| Formula | Symmetry | System | Method | Calculated Eg (direct) [eV] | measured |
|---|---|---|---|---|---|
| kyanite (Al2SiO5) | - | uniaxial strain ∥ [001]: -1.5% | SCAN | 6.770 | unstrained Al2SiO5 (kyanite, P-1): band gap 9.4 eV (300 K, normal-incidence specular reflectance) |
| ScTaO4 | Cmmm | - | DFT-HSE06 | 4.132 | - |
| rhombohedral BaTiO3 | - | biaxially strained by +2% in the (0001) plane, cell otherwise fixed | GW (G0W0@LDA) | 4.707 | unstrained BaTiO3 (tetragonal, P4mm): smallest direct gap 3.13 eV (single crystal, 298 K, from k^2 extrapolation, optical absorption edge) |
| Pb2SeTe | R-3m | - | DFT (LDA) | 0.367 | PbSe0.5Te0.5 (alloy, Fm-3m): band gap 0.3 eV (300 K, optical gap) |
| Zn2SnGeO6 | R3 | - | mBJ | 2.644 | - |
| GaAl3Sb2As2 | Pm | - | GLLB-SC | 0.789 | - |
| Ga4TeSe3 | P2/m | under biaxial strain of +4.5% in the (001) plane | r2SCAN+D3(BJ) | 0.312 | - |
| HfTi3O8 | P-4m2 | - | GW (G0W0@PBE) | 3.775 | - |
| ScIn3N4 | Pm-3m | - | GW (G0W0@PBEsol) | 1.308 | - |
| cubic GaN | - | biaxially strained by +3% in the (110) plane, cell otherwise fixed | DFT-r2SCAN | 1.643 | unstrained GaN (zincblende, F-43m): band gap 3.3 eV (0 K, direct) |
| Al4TeSeS2 | P3m1 | - | rVV10 | 0.944 | - |
| LiCaBi | F-43m | - | DFT (LDA) | 1.706 | - |